ordered In₀.₅Al₀.₅Sb in P4̄m2, P = 8 GPa by DFT (LDA) => computed min. direct gap 1.107 eV
PbSn₂O₃ in P4/nmm by rev-vdW-DF2 => computed min. direct gap 1.428 eV
CdZnSn2O6 in R3 by DFT-PBEsol => computed min. direct gap 1.356 eV
SnAl₂SiO₆ in R3, constrained to the SnAl₂GeO₆ lattice by HSE06@PBE => computed min. direct gap 3.333 eV
AlGa3N4 in P3m1, -2.25% uniaxial strain along [11-20], other dimensions held by DFT-r2SCAN => computed min. direct gap 2.828 eV [experiment: AlGa3N4 (alloy, P63mc): band gap 3.95 eV (film, 106 nm, 300 K, spectroscopic ellipsometry)]
cubic BTO by GW (G0W0@PBE) => computed min. direct gap 3.191 eV [experiment: band gap 3.41 eV (thermal gap from high-temperature equilibrium conductivity (above 600 C), conductivity minimum vs PO2)]
BiAsO₄ (bismuth(III) arsenate) in I4̄, P = 0.5 GPa by PBE+D3 => computed min. direct gap 3.477 eV
Hf3SnO8 in Amm2 by DFT-PBEsol => computed min. direct gap 3.054 eV
InAl2NP2 in I-4m2 by DFT-HSE06 => computed min. direct gap 1.007 eV
GeO (germanium(II) oxide) in P4/nmm by HSEsol => computed min. direct gap 2.631 eV
YTaIBr₇ in P1 by r2SCANh => computed min. direct gap 2.190 eV
SnPbSeTe in R3m, -1.2% uniaxial strain along [0001] by DFT-HSE06 => computed min. direct gap 0.482 eV
ScInS₂Te in Imm2 by DFT-PBE => computed min. direct gap 1.662 eV
K₂Se₃ (potassium triselenide) in Pnma by HSE06@PBE => computed min. direct gap 1.831 eV
antifluorite lithium telluride, P = 0.5 GPa by DFT-PBEsol => computed min. direct gap 3.226 eV
Mo2S3Se, sheet, +2% biaxial strain in its plane by HSE06@PBE => computed min. direct gap 2.062 eV
fluorite cadmium(II) fluoride in Fm3̄m, +2% biaxial strain in (111), no Poisson relaxation by PBE0@PBE => computed min. direct gap 6.175 eV [experiment: unstrained CdF2 (Fm-3m): smallest direct gap 8.4 eV]
YLuAl₂O₆ in P3̄m1, P = 20 GPa by DFT-PBE => computed min. direct gap 4.321 eV
CdSn3O4, sheet, on the lattice of MgSn3O4 by DFT-PBEsol => computed min. direct gap 1.532 eV
Rb₂TaNbO₆ in Pmm2 by LAK => computed min. direct gap 3.075 eV
LiAsF6 in R-3, -1% uniaxial strain along [11-20] by PBE0@PBE => computed min. direct gap 8.380 eV
TiWO5 in I4mm by DFT-PBEsol => computed min. direct gap 0.660 eV
BiSbSeTe₂, 2D sheet by optB88-vdW => computed min. direct gap 1.106 eV
open-framework silicon (Si24) by B3LYP => computed min. direct gap 1.808 eV [experiment: smallest direct gap 1.39 eV (powder, optical absorption edge)]